Calculated properties

A neutral Cu interstitial (Cu(i)) in vacancy-ordered double perovskite potassium hexachlorotitanate (#225) (36-atom supercell) was studied in r²SCAN, where its calculated largest energy gap near the Fermi level equals 0.744 eV and its calculated electronic gap between occupied and empty levels equals 0.000 eV.

Within PBEsol0, Au on the Hg site (Au(Hg)) (next to 4 Se) in monoclinic Cs2Hg3Se4 (#12) (1 of 12 replaced) (remark: doubtful) is found to have a calculated largest energy gap near the Fermi level of 1.435 eV and a calculated electronic gap between occupied and empty levels of 1.435 eV. Measurements on undoped Cs2Hg3Se4 (Ibam) find an optical gap of 2.1 eV (at an unstated temperature).

Within DD-r²SCANH, a neutral P antisite on the As site (P(As)) in orthorhombic Al3PAsSb (#21) (72-atom supercell) is found to have a calculated largest energy gap near the Fermi level of 1.792 eV and a calculated electronic gap between occupied and empty levels of 1.792 eV.

A neutral Cl vacancy (V(Cl)) in tetragonal SrClBr (#129) (24-atom supercell) was studied in evGW0@r²SCAN, where its calculated largest energy gap near the Fermi level equals 3.366 eV and its calculated electronic gap between occupied and empty levels equals 2.210 eV.

S on the O site (S(O)) (site 4 of 4) in monoclinic Ti3GeO8 (#3) (1 of 32 replaced) was studied in GFN1-xTB (tight binding), where its calculated largest energy gap near the Fermi level equals 1.339 eV and its calculated electronic gap between occupied and empty levels equals 1.339 eV.

O on the F site (O(F)) in trigonal RbScHgF6 (#149) (16.7% O-doped) was studied in HSE, where its calculated largest energy gap near the Fermi level equals 3.244 eV, its calculated electronic gap between occupied and empty levels equals 3.244 eV, its total spin moment ms of the cell equals 1 μB and its maximum atom-resolved spin moment equals 0.889 μB.

Within HSE, Zn on the Ge site (Zn(Ge)) in rhombohedral GeSb2Te4 (GST124) (#160) (1 of 4 replaced) is found to have a calculated largest energy gap near the Fermi level of 0.675 eV and a calculated electronic gap between occupied and empty levels of 0.675 eV.

Within r²SCANh, monoclinic ordered Mg0.5Cd0.5S0.5Se0.5 (#8) is found to have a calculated largest energy gap near the Fermi level of 2.727 eV and a calculated electronic gap between occupied and empty levels of 2.727 eV.

A neutral Se vacancy (V(Se)) (site 3 of 3) in a sheet of ordered ZrSe1.5Te0.5 (24-atom supercell) was studied in HSE, where its calculated largest energy gap near the Fermi level equals 1.309 eV and its calculated electronic gap between occupied and empty levels equals 0.161 eV.

Within HSE, Au on the Si site (Au(Si)) (6-fold site) in hexagonal BaSi4O9 (#188) (1 of 8 replaced) is found to have a calculated largest energy gap near the Fermi level of 2.266 eV, a calculated electronic gap between occupied and empty levels of 2.257 eV, a total spin moment ms of the cell of 1 μB and a maximum atom-resolved spin moment of 0.428 μB.

Within rMS-RPBEl, a neutral Se vacancy (V(Se)) in cubic FeSeS (#198) (24-atom supercell) is found to have a calculated largest energy gap near the Fermi level of 0.404 eV and a calculated electronic gap between occupied and empty levels of 0.404 eV.

monoclinic ordered In0.5Al0.5Sb (#6) was studied in HSE, where its calculated largest energy gap near the Fermi level equals 1.228 eV and its calculated electronic gap between occupied and empty levels equals 1.228 eV.

Within LAK, a neutral Se vacancy (V(Se)) (next to 4 Zn) in monoclinic ordered Mg0.5Zn0.5Se (#8) (+0.8% equibiaxial strain in (10-10) ∥ cubic {211}, supercell size: 32 atoms) is found to have a calculated largest energy gap near the Fermi level of 2.016 eV and a calculated electronic gap between occupied and empty levels of 2.016 eV.

periclase (magnesia) was studied in DD-r²SCANH, where its calculated largest energy gap near the Fermi level equals 8.622 eV and its calculated electronic gap between occupied and empty levels equals 8.622 eV. In experiments on it, the band gap is 7.83 eV.

Within r²SCAN, a neutral Ge vacancy (site 2 of 3) in SnGe3S2Se2 (R3m) (32-atom cell) (remark: doubtful: it relaxed to a cell whose proportions differ from the given one's by over 8%) is found to have a calculated largest energy gap near the Fermi level of 0.515 eV and a calculated electronic gap between occupied and empty levels of 0.000 eV.

trigonal ordered W0.75Mo0.25Se0.75Te1.25 (#156) was studied in SOGGA11, where its calculated largest energy gap near the Fermi level equals 0.581 eV and its calculated electronic gap between occupied and empty levels equals 0.581 eV.

Se on the S site (Se(S)) (5-fold site) in orthorhombic BaLaAgS3 (#63) (1 of 18 replaced) was studied in RS-DDH, where its calculated largest energy gap near the Fermi level equals 3.000 eV and its calculated electronic gap between occupied and empty levels equals 3.000 eV.

Within HSE, a neutral In antisite on the Sc site (In(Sc)) (site 2 of 3) in tetragonal YSc6InN8 (#123) (32-atom supercell) (remark: doubtful) is found to have a calculated largest energy gap near the Fermi level of 1.311 eV.

monoclinic Na4H12N8C8O11F (#8) was studied in r²SCAN (remark: doubtful), where its calculated largest energy gap near the Fermi level equals 1.247 eV.

hexagonal KICl2 (potassium dichloroiodate(I)) (#194) was studied in DSH, where its calculated largest energy gap near the Fermi level equals 5.101 eV and its calculated electronic gap between occupied and empty levels equals 5.101 eV.

ferroelectric lithium tantalate was studied in r²SCAN, where its calculated largest energy gap near the Fermi level equals 4.355 eV and its calculated electronic gap between occupied and empty levels equals 4.355 eV. Measurements on it find a band gap of 4.53 eV (powder, diffuse reflectance).

K substituting for Cs in Cs2CdPb (Cmcm) (12.5% K) was studied in GGA-PBEsol, where its calculated largest energy gap near the Fermi level equals 0.280 eV and its calculated electronic gap between occupied and empty levels equals 0.280 eV.

Pb7S2Se2Te3 (C2/m) was studied in HISS, where its calculated largest energy gap near the Fermi level equals 1.044 eV and its calculated electronic gap between occupied and empty levels equals 1.044 eV.

Within LAK, tetragonal platinum monosulfide is found to have a calculated largest energy gap near the Fermi level of 0.909 eV and a calculated electronic gap between occupied and empty levels of 0.909 eV. Measurements on it find a band gap of 0.64 eV (thermal gap).